{"formula": "SnPtS4", "sg": "P-3m1", "case": "at 2 GPa", "xc": "HSE06+D3(BJ)", "calculated min. direct gap [eV]": 2.145}
{"formula": "KGaSi", "sg": "P6_3/mmc", "xc": "rSCAN", "calculated min. direct gap [eV]": 0.801}
{"formula": "InAl3PSb3", "sg": "Pmm2", "xc": "HSE06", "calculated min. direct gap [eV]": 1.126, "hole effective mass (harmonic mean over directions) [m₀]": 0.200, "Voigt–Reuss–Hill shear modulus [GPa]": 32.62, "Young's modulus (Voigt–Reuss–Hill average) [GPa]": 82.70, "Poisson's ratio (Voigt–Reuss–Hill average)": 0.268, "estimated Vickers hardness (empirical correlation) [GPa]": 4.926}
{"formula": "CaCdZn2S4", "sg": "Amm2", "xc": "HSE06", "calculated min. direct gap [eV]": 2.791}
{"formula": "Ge2SSe3", "sg": "Cm", "xc": "HSE06+D3(BJ)", "calculated min. direct gap [eV]": 2.258}
{"formula": "wurtzite gallium nitride", "case": "uniaxial [11-20] strain of +1.2%", "xc": "DD-r2SCANH", "calculated min. direct gap [eV]": 3.460, "experiment": "unstrained GaN (2H, P63mc): band gap 3.39 eV (direct)"}
{"formula": "sodium tin bromide", "sg": "Cmc2_1", "case": "+1% biaxial strain parallel to (010)", "xc": "HSE06", "calculated min. direct gap [eV]": 3.179}
{"formula": "CuNbO3", "sg": "R-3", "xc": "HSE06", "calculated min. direct gap [eV]": 2.747, "experiment": "CuNbO3 (C2/m): smallest direct gap 2.09 eV (powder, diffuse reflectance)"}
{"formula": "CsRbAgSb", "sg": "Ama2", "case": "-1.5% biaxial strain parallel to (001)", "xc": "evGW@r2SCAN", "calculated min. direct gap [eV]": 2.365}
{"formula": "Li2ScO6Cl", "sg": "R-3", "xc": "SCAN+rVV10", "calculated min. direct gap [eV]": 2.445}
{"formula": "CH3Cl", "sg": "Cmc2_1", "case": "at 3 GPa", "xc": "revM11", "calculated min. direct gap [eV]": 13.30}
{"formula": "CsMg2Cd2P3", "sg": "R-3m", "xc": "r²SCAN", "calculated min. direct gap [eV]": 1.131}
{"formula": "SnPtS3Se", "sg": "Cm", "case": "uniaxial [001] strain of +2%", "xc": "HSE06+D3(BJ)", "calculated min. direct gap [eV]": 1.806, "energy difference ΔE with respect to the unstrained lattice [meV/atom]": 3.554, "uniaxial stress σ (positive in tension) [GPa]": 2.810}
{"formula": "CaSr3S4", "sg": "P4/mmm", "xc": "GW (G0W0@PBEsol)", "calculated min. direct gap [eV]": 3.943}
{"formula": "BaMgBiF", "sg": "P4/nmm", "xc": "DD-r2SCANH", "calculated min. direct gap [eV]": 1.861, "experiment": "band gap 0.9 eV (LaOAgS-type (1111) tetragonal, powder, diffuse reflectance)"}
{"formula": "Ag4TeS7", "sg": "P1", "case": "+2.4% biaxial strain parallel to (001)", "xc": "AM05", "calculated min. direct gap [eV]": 1.345}